## Bi2SeS2 (P-3m1)
r2SCAN+rVV10 results
V/N: 27.5 Å³ per atom

## RhAsSe (No. 198)
hybrid DFT (HSE06) results
computed min. direct gap: 1.97 eV

## lithium fluoride (LiF) (No. 160)
DFT (r2SCAN) results
V/N: 9.8 Å³ per atom
experiment: LiF (Fm-3m): volume = 8.17 Å³/atom (diffraction)

## PdSrH (No. 123)
DFT (r2SCAN) results
r2SCAN electron-phonon resistivity at 300 K in the lowest-resistivity direction: 8.16 μΩ-cm
resistivity anisotropy ρ_max/ρ_min (r2SCAN): 1.64
electrical resistivity due to phonon scattering at 77 K, calculated with Ziman's formula and the r2SCAN functional: 1.46 μΩ-cm
phonon-limited temperature coefficient of resistivity α (300 K): 0.54 % per K
r2SCAN Drude scattering time τ at 300 K: 14.2 fs
r2SCAN plasma frequency: 5.59 eV

## Sn2NaF5 (No. 2)
r2SCAN+rVV10 results
energy relative to the most stable decomposition products: 25 meV atom⁻¹

## HfO(ClO2)2 (I212121)
DFT (r2SCAN) results
mass per unit volume: 4.20 g/cc
energy relative to the most stable decomposition products: 337 meV atom⁻¹
cohesive energy: 4.02 eV atom⁻¹

## AgBaAsSe6 (No. 146)
r2SCAN+rVV10 results
V/N: 31.3 Å³ per atom

## CuSrLiI4 (No. 62)
r2SCAN+rVV10 results
K_0: 23 GPa

## NaCs2SbF6 (No. 225)
hybrid DFT (HSE06) results
computed band gap: 5.46 eV

## LaLi3Sb2 (No. 164)
r2SCAN+rVV10 with independent particles and G0W0's gap, where absorption reaches 1 per μm results
remark: by direct transitions alone, 0.83 eV above the indirect gap
threshold energy hν for an absorption coefficient of 1 per micron: 1.20 eV

## tin selenohypodiphosphate (Sn2P2Se6) (No. 148)
HSE06+D3 results
enthalpy of formation: -0.25 eV atom⁻¹

## AgAu3Br4 (P222)
vdW-DF-cx results
magnetic moment: 0.00 Bohr magnetons per atom